{"formula": "MgS (magnesium sulfide)", "sg": "F-43m", "xc": "DFT-LDA", "calculated E_g (direct) [eV]": 3.375}
{"formula": "InPS4", "sg": "I-4", "case": "+1.5% uniaxial strain along [001], other dimensions held", "experiment": "unstrained InPS4 (I-4): band gap 3.44 eV", "xc": "TM", "calculated E_g (direct) [eV]": 2.700}
{"formula": "B2 strontium telluride", "experiment": "SrTe (Fm-3m): smallest direct gap 3.6 eV (optical spectroscopy)", "xc": "GW (G₀W₀@HSE06)", "calculated E_g (direct) [eV]": 1.596}
{"formula": "SnHfSi2O8", "sg": "C2/m", "xc": "DFT (PBEsol)", "calculated E_g (direct) [eV]": 2.818}
{"formula": "CuPt-ordered In0.5Al0.5P", "sg": "R3m", "case": "-3% biaxial strain in the (0001) plane, other dimensions held", "experiment": "In0.5Al0.5P (alloy, F-43m): smallest direct gap 2.69 eV (film, 5 K)", "xc": "DFT-LDA", "calculated E_g (direct) [eV]": 1.555}
{"formula": "kesterite Cu2ZnGeS4", "sg": "I-4", "case": "-3% biaxial strain in the (110) plane", "experiment": "unstrained Cu2ZnGeS4 (I-4): band gap 2.25 eV (single crystal, spectroscopic ellipsometry at room temperature)", "xc": "PBE0-1/3", "calculated E_g (direct) [eV]": 3.457}
{"formula": "AlKGe", "sg": "P-6m2", "xc": "TASK", "calculated E_g (direct) [eV]": 1.158}
{"formula": "ordered Mo0.25W0.75O3", "sg": "Pm", "case": "+1.6% biaxial strain in the (001) plane", "xc": "SCAN", "calculated E_g (direct) [eV]": 1.255}
{"formula": "CdSrBaAs2", "sg": "Cmc21", "case": "-3% biaxial strain in the (001) plane, other dimensions held", "xc": "DFT-LDA", "calculated E_g (direct) [eV]": 0.531}
{"formula": "LuNaPo2", "sg": "R-3m", "case": "+2.4% uniaxial strain along [11-20], other dimensions held", "xc": "DD-PBE0", "calculated E_g (direct) [eV]": 1.890}
{"formula": "wurtzite BeO", "sg": "P63mc", "case": "+3.6% shear strain between [0001] and [1-100]", "experiment": "unstrained BeO (P63mc): band gap 10.5 eV (300 K, average over anisotropy)", "xc": "r²SCANh", "calculated E_g (direct) [eV]": 9.347}
{"formula": "CdZnS2", "sg": "Pmn21", "xc": "optB88-vdW", "calculated E_g (direct) [eV]": 1.384}
{"formula": "ordered Si0.5Ge0.125Sn0.375", "sg": "Cm", "case": "-2% uniaxial strain along [100]", "xc": "hybrid DFT (HSE06)", "calculated E_g (direct) [eV]": 0.329}
{"formula": "In3ZnAsTe4", "sg": "P1", "xc": "hybrid DFT (HSE06)", "calculated E_g (direct) [eV]": 1.463}
{"formula": "antiperovskite Mg3NAs", "sg": "Pm-3m", "xc": "hybrid DFT (HSE06)", "calculated E_g (direct) [eV]": 2.316}
{"formula": "ordered In0.2Al0.8Sb", "sg": "I-4m2", "case": "-2.4% biaxial strain in the (001) plane", "xc": "DFT-LDA", "calculated E_g (direct) [eV]": 1.094}
{"formula": "Ca4As2ClI", "sg": "R-3m", "xc": "DFT (r2SCAN)", "calculated E_g (direct) [eV]": 2.109}
{"formula": "ordered Na0.5Rb0.5TaS2", "sg": "P-3m1", "xc": "DFT-LDA", "calculated E_g (direct) [eV]": 1.018}
{"formula": "HfK2BrI5", "sg": "I4mm", "xc": "DD-r²SCANH+SOC", "calculated E_g (direct) [eV]": 3.747}
{"formula": "ordered Hg0.5Zn0.5Te", "sg": "I-42d", "case": "at 4.5 GPa", "xc": "hybrid DFT (HSE06)", "calculated E_g (direct) [eV]": 1.283}
{"formula": "cubic copper nitride", "case": "+2.25% biaxial strain in the (001) plane", "experiment": "Cu3N (Pm-3m): smallest direct gap 2.21 eV (film, deposited in pure N2 at 3.5 Pa, Tauc plot)", "xc": "hybrid DFT (HSE06)", "calculated E_g (direct) [eV]": 1.766, "ΔE vs. the undeformed cell [meV/atom]": 10.91, "⟨σ_∥⟩ (tension positive) [GPa]": 5.292}
{"formula": "ordered Sr0.75Ca0.25Se2", "sg": "P2", "case": "+1.6% uniaxial strain along [001]", "xc": "TPSSh", "calculated E_g (direct) [eV]": 1.350}
{"formula": "MgSO4", "sg": "I-4", "case": "+1% uniaxial strain along [001], other dimensions held", "xc": "OFR2", "calculated E_g (direct) [eV]": 5.720}
{"formula": "Pb2AgLiI6", "sg": "R3", "case": "at 2 GPa", "xc": "DSH", "calculated E_g (direct) [eV]": 3.636}
{"formula": "Sr2AsCl", "sg": "R-3m", "case": "+3% biaxial strain in the (0001) plane", "xc": "PBEsol+D3", "calculated E_g (direct) [eV]": 1.563}
{"formula": "wurtzite beryllium telluride", "case": "at 2 GPa", "experiment": "BeTe (zinc blende, F-43m) at ambient pressure: smallest direct gap 4.1 eV (300 K, optical reflection)", "xc": "DD-r²SCANH", "calculated E_g (direct) [eV]": 3.935}
{"formula": "MgAgCsTe2", "sg": "I-4m2", "case": "-1.5% uniaxial strain along [100]", "xc": "DFT (r2SCAN)", "calculated E_g (direct) [eV]": 2.160}
{"formula": "Na4H4TeS3", "sg": "P1", "xc": "DFT (PBEsol)", "calculated E_g (direct) [eV]": 0.996}
{"formula": "wurtzite magnesium selenide", "experiment": "MgSe (zinc blende, F-43m): band gap 4.05 eV (300 K)", "xc": "GLLB-SC", "calculated E_g (direct) [eV]": 5.018}
{"formula": "RuOsCaO6", "sg": "P312", "case": "on the lattice of SrOsRuO6", "xc": "GW (G₀W₀@r²SCAN)", "calculated E_g (direct) [eV]": 0.427}
{"formula": "NbSrNO2", "sg": "I4cm", "experiment": "NbSrNO2 (perovskite, I4/mcm): band gap 1.8 eV (powder, UV-vis diffuse reflectance spectroscopy)", "xc": "hybrid DFT (HSE06)", "calculated E_g (direct) [eV]": 2.947}
{"formula": "HgB2C8N8", "sg": "P-3m1", "case": "-3% biaxial strain in the (0001) plane", "xc": "PBEsol0", "calculated E_g (direct) [eV]": 7.071}